Calculations on Cr3CoAs4 (space group P2/m) with PET-OMat-S (machine-learned potential) yield a volume of 15.7 Å³/atom. With GGA-PBE, we obtain for WMoCuAl5 (space group P4/mmm) a volume of 14.8 Å³/atom. With MACE-MPA-0 (machine-learned potential), we obtain for beta-NaFeO2-type zinc germanium dinitride a volume of 11.8 Å³/atom. Measurements on it find a volume of 11.40 Å³/atom (diffraction). Calculations on ordered InSe0.75S0.25 (space group P3m1) (P3m1 site ordering, fraction of unlike pairs = 0%) with PET-MAD-S 1.6+D3(BJ) (machine-learned potential) yield a volume of 28.4 Å³/atom. Calculations on yttrium trichloride (YCl3) (space group R-3) (under 1 GPa pressure) with optB88-vdW yield a volume of 27.8 Å³/atom. In the lab, YCl3 (C2/m) at ambient pressure shows a volume of 31.05 Å³/atom (diffraction). Calculations on MnZnS2 (space group Cm) (+1.5% biaxial strain in the (001) plane) with GGA-PBEsol yield a volume of 19.9 Å³/atom. Calculations on Hf2Ti2VN5 (space group I4mm) with GGA-PBEsol yield a volume of 10.1 Å³/atom. Calculations on ordered Cs0.5Na0.5F (space group P4/mmm) with r2SCAN+D3(BJ) yield a volume of 21.8 Å³/atom. With PET-OMat-S (machine-learned potential), we obtain for ScNbSn4 (space group I422) a volume of 24.0 Å³/atom. Calculations on In3AsSb2 (space group Cm) (P1 site ordering, fraction of unlike pairs = 50%) with SevenNet-l3i5 (machine-learned potential) yield a volume of 34.2 Å³/atom. Calculations on Ga4TeSeS2 (space group P3m1) (-0.8% biaxial strain parallel to (0001)) with LDA yield a volume of 23.5 Å³/atom. Calculations on RuIr (space group P-6m2) (-3% biaxial strain in the (0001) plane) with GGA-PBEsol yield a volume of 13.1 Å³/atom. Calculations on Ti2AgCu (space group P4mm) with GGA-PBEsol yield a volume of 15.1 Å³/atom. Calculations on Y2PF3 (space group Cmmm) with rVV10 yield a volume of 24.2 Å³/atom. Calculations on rutile germanium oxide (+2% uniaxial deformation along [001]) with GGA-PBE yield a volume of 9.9 Å³/atom. When unstrained GeO2 (P42/mnm) is measured, the volume is 9.26 Å³/atom (diffraction). With PET-OMAD-S (machine-learned potential), we obtain for YSc3AlN5 (space group Cm) a volume of 11.3 Å³/atom. Calculations on InGaPSb (space group Pmm2) (-1.6% biaxial strain in the (001) plane) with GGA-PBE yield a volume of 27.6 Å³/atom. With GGA-PBEsol, we obtain for SrPbTi2S6 (space group P4/mmm) a volume of 20.9 Å³/atom. With r2SCAN+D3(BJ), we obtain for TaMo3S7Te (space group Cm) (-1% biaxial strain parallel to (100)) a volume of 18.9 Å³/atom. With AM05, we obtain for LiInSeTe (space group I212121) (-0.75% biaxial strain parallel to (001)) a volume of 29.7 Å³/atom. Calculations on Ca2ScNbO6 (space group P4/mmm) (at 1.5 GPa) with vdW-DF yield a volume of 13.3 Å³/atom. Calculations on Ni3Pb2S2 (space group R-3m) (+1.5% biaxial strain parallel to (0001)) with LDA yield a volume of 16.8 Å³/atom. Measurements on unstrained Ni3Pb2S2 (R-3m) find a volume of 17.51 Å³/atom (diffraction). Calculations on Fe2S3 (space group R-3c) (-0.8% biaxial strain in the (0001) plane) with GGA-PBE yield a volume of 13.6 Å³/atom. Calculations on elemental silicon (Si) (space group Ia-3) with GGA-PBEsol yield a volume of 18.2 Å³/atom. As measured, it has a volume of 18.26 Å³/atom (diffraction). Calculations on rubidium hexafluoridobromate(V) (RbBrF6) (space group R-3) with SevenNet-l3i5 (machine-learned potential) yield a volume of 16.8 Å³/atom. With PBE+D3(BJ), we obtain for W3MoSe6Te2 (space group P3m1) (+1.5% biaxial strain in the (0001) plane) a volume of 21.4 Å³/atom. With GGA-PBEsol, we obtain for Ca3Pb (space group Pm-3m) (-0.8% uniaxial strain along [001]) a volume of 31.0 Å³/atom. With GGA-PBE, we obtain for Ba2ZrTiO6 (space group Fm-3m) (-1.5% uniaxial deformation along [111]) a volume of 13.9 Å³/atom. With r²SCAN, we obtain for Al2WMo (space group C2/m) (-1% biaxial strain in the (001) plane) a volume of 14.9 Å³/atom. With GGA-PBEsol, we obtain for NbNi2Zn (space group P4/mmm) a volume of 12.6 Å³/atom. Calculations on Y2ZrO5 (space group C2/c) with GGA-PBEsol yield a volume of 14.0 Å³/atom. Calculations on SnSiO4 (space group P21) (+1.5% uniaxial strain along [001]) with GGA-PBEsol yield a volume of 18.2 Å³/atom.